Calculated properties

Calculations on CsH in Pm-3m with r²SCAN+rVV10 yield a bulk modulus of 16 GPa. In the lab, it shows a bulk modulus of 14.2 GPa (8-coordinate, high-pressure phase).

With DFT (r2SCAN), we obtain for K12BaY13SbS25 in P1 an energy relative to competing phases of 20 meV per atom.

Calculations on Ba3H12Y2 in #127 with hybrid DFT (HSE06) yield a calculated bandgap of 3.21 eV.

Calculations on In2NaPt in #225 with r²SCAN+rVV10 yield a bulk modulus of 88 GPa.

Calculations on the NiPt2Zr3 (010) surface in #63 (treated as non-magnetic) with DFT (r2SCAN) yield a γ_surf of 1.66 J/m2.

Calculations on Al2Cd2Cu3GaSe2Te8Zn2 in #5 with DFT (r2SCAN) yield a volume per atom of 27.9 A^3/atom.

With DFT (r2SCAN), we obtain for the NiO6V3 (10-14) surface in #148 a workfunction of 4.17 eV.

Calculations on Ba7Hf4O17 in #14 with hybrid DFT (HSE06) yield a calculated bandgap of 4.52 eV.

With DFT (r2SCAN), we obtain for Al2As2GeO12Si in #35 a mass density of 5.22 g cm⁻³, an energy relative to competing phases of 35 meV per atom and an atomisation energy per atom of 5.31 eV per atom.

With r²SCAN+rVV10, we obtain for LiNiVO4 (lithium nickel vanadate) in #91 a mass density of 4.45 g cm⁻³, an energy relative to competing phases of -15 meV per atom and an atomisation energy per atom of 5.50 eV per atom. Experiment gives LiNiVO4 (spinel, Fd-3m) a density of 4.328 g/cm³ (X-ray density).

Calculations on Mo2O8Rb3 in #12 with r²SCAN+U yield a ΔE_f of -2.00 eV per atom.

Calculations on BCs2GaTe5 in #2 with r²SCAN+rVV10 yield a volume per atom of 37.9 A^3/atom.

Calculations on BiCaI3Rb4 in #129 with r²SCAN+rVV10 yield a modulus of rigidity of 6 GPa and a Young's modulus E of 16 GPa.

With DFT (r2SCAN), we obtain for the (0001) face of MgZrO3 (magnesium zirconium trioxide) in #148 a γ_surf of 1.06 J/m2.

With PBEsol, at the ground state's structure, we obtain for Be2CaN10OP4Y2 in #100 a predicted Ce³⁺ 5d level position below the host CBM of 0.36 eV.

With r²SCAN+U+rVV10, we obtain for CaNi2O5 in P-1 a mass density of 4.49 g cm⁻³ and an energy relative to competing phases of 45 meV per atom.

Calculations on AgCuSb2Se4 in P21/m with r²SCAN+D4 yield a magnetization M of 0.00 Bohr magnetons per atom.

Calculations on cubic perovskite BaNbO3 in Pm-3m with r²SCAN+rVV10 yield a modulus of rigidity of 102 GPa and a Young's modulus E of 259 GPa.

Calculations on F6O3Sb2Zn3 in #217 with hybrid DFT (HSE06) yield a calculated bandgap of 4.45 eV.

Calculations on Na2MoO4 in Fd-3m with DFT (r2SCAN) yield a ΔE_f of -2.24 eV per atom. In experiments on it, the formation enthalpy is -1466 kJ/mol (298 K).

Calculations on BaHf4Se12Y2 in #162 with r²SCAN+rVV10 yield a modulus of rigidity of 20 GPa and a Young's modulus E of 51 GPa.

With DFT (r2SCAN), we obtain for pyrite-type platinum diphosphide a volume per atom of 15.6 A^3/atom. In experiments on PtP2 (Pa-3), the volume is 15.40 Å³/atom (diffraction).

With DFT (r2SCAN), we obtain for CaN31Pm31S in #107 a volume per atom of 16.8 A^3/atom.

Calculations on the Cu4Dy2K2S9Sc2 (001) surface in #12 with DFT (r2SCAN) yield a γ_surf of 0.49 J/m2.